Simulation summary

With MACE-MPA-0 (machine-learned potential), we obtain for MnCoNi6 (space group R-3m) a V/N of 11 Å3/atom.
With LDA, we obtain for TiIr3O8 (space group P2/m) ([001] axis strained by +3%, remaining dimensions unchanged) a calculated band gap Eg of 0.0 eV.
In the lab, MnBi (P63/mmc) shows an ordered moment of 3.9 μB (for Mn, at 5 K, by neutron diffraction, on a single crystal). With AM05, we obtain for MnBi (space group P63/mmc) (+2.4% biaxial strain in the (0001) plane, other dimensions held) a mean density of states in a window of roughly ±0.2 eV centred on EF of 0.483 states/eV per atom, a Fermi-surface average of vF of 5.164 10⁵ m/s, a spin polarization near the Fermi level of 0.48 %, a largest on-site spin moment of 3.548 μB and a mean in-plane normal stress in the tension-positive convention of 3.223 GPa.
In the lab, Pt (Fm-3m) at ambient pressure shows a volume of 15.09 Å³/atom (diffraction). Calculations on Pt (space group Fm-3m) (at 6 GPa) with r2SCAN yield a V/N of 15 Å3/atom.
With vdW-DF-C09, we obtain for HfV3N4 (space group Cmmm) a formation energy of -1.6 eV atom⁻¹.
With PBE, we obtain for a 2D sheet of GeSSe (+2.4% in-plane uniaxial strain perpendicular to the shortest lattice vector, other dimensions fixed) (remark: doubtful) an E_vac − E_VBM of 5.7 eV.
As measured, unstrained NbN (P-6m2) has a volume of 10.44 Å³/atom (diffraction). Calculations on WC-type NbN (uniaxially strained by -0.5% along [0001]) with MACE-MPA-0 (machine-learned potential) yield a V/N of 11 Å3/atom.
Experiment gives AlSb (F-43m) a shear modulus of 31.9 GPa, a Young's modulus of 79.4 GPa (zincblende, isotropic polycrystal average), a C11 of 87.69 GPa (zinc blende, 300 K), a C12 of 44.27 GPa (single crystal, 300 K) and a C44 of 41.6 GPa (300 K). With LAK, we obtain for B3 AlSb a GH of 33.82 GPa, an E_Hill of 83.50 GPa, a single-crystal elastic constant C11 of 84.63 GPa, a single-crystal elastic constant C12 of 36.26 GPa and a single-crystal elastic constant C44 of 42.35 GPa.
Calculations on ScYAl2O6 (space group R3) with MACE-MPA-0 (machine-learned potential) yield a single-crystal elastic constant C44 of 94.16 GPa, a Voigt-Reuss-Hill Poisson ratio ν_VRH of 0.250, an isotropic aggregate VP of 7.926 km s⁻¹, a polycrystalline transverse sound velocity of 4.579 km s⁻¹ and a Debye temperature (elastic) of 695.7 K.
With PBE, we obtain for LiPt6Pd (space group P4/mmm) (-2% uniaxial strain along [001]) a mean density of states in a window of roughly ±0.2 eV centred on EF of 1.067 states/eV per atom, an E(ε) − E(0) of 2.745 meV atom⁻¹ and a σ (uniaxial, tension positive) of -2.927 GPa.
Calculations on NaLiAg2In4S8 (space group C2) (+3% (001) biaxial strain) with PBEsol yield a hole effective mass (harmonic mean over directions) of 0.455 m₀, an E(ε) − E(0) of 9.404 meV atom⁻¹ and a mean in-plane normal stress in the tension-positive convention of 2.097 GPa.
With MACE-MPA-0 (machine-learned potential), we obtain for MgAg2SiTe4 (space group I-4) a single-crystal elastic constant C44 of 16.81 GPa, a Voigt-Reuss-Hill Poisson ratio ν_VRH of 0.355, an isotropic aggregate VP of 3.243 km s⁻¹, a polycrystalline transverse sound velocity of 1.538 km s⁻¹ and a Debye temperature (elastic) of 161.7 K.
With LDA, we obtain for fluorite HfO2 a hole effective mass (harmonic mean over directions) of 0.715 m₀.
In experiments on FeS2 (marcasite, Pnnm), a = 4.447, b = 5.429, c = 3.385 Å (single crystal, 160 K, Pnnm setting, single-crystal X-ray diffraction, on the paper's own axes). In experiments on unstrained FeS2 (marcasite, Pnnm), the density is 4.9 g/cm³ (mineral specific gravity). With PBE, we obtain for marcasite FeS2 (-1.5% (001) biaxial strain) an a of 4.369 Å, a lattice constant b of 5.330 Å, a c lattice constant of 3.417 Å, a mass per unit volume of 5.008 g/cm³, a mean nearest-neighbor separation of 2.198 Å and a shortest S–neighbor distance in the first coordination shell of 2.198 Å.
Experimentally, InPO4 (Cmcm) has a volume of 11.75 Å³/atom (diffraction). Calculations on InPO4 (space group P3121) with PBEsol yield a V/N of 14 Å3/atom.
Experiment gives unstrained LiBr (Fm-3m) an optical gap of 7.2 eV (lowest absorption peak). Calculations on rock-salt LiBr (under +5.4% shear between [001] and [110]) with r2SCAN yield a calculated band gap Eg of 5.7 eV.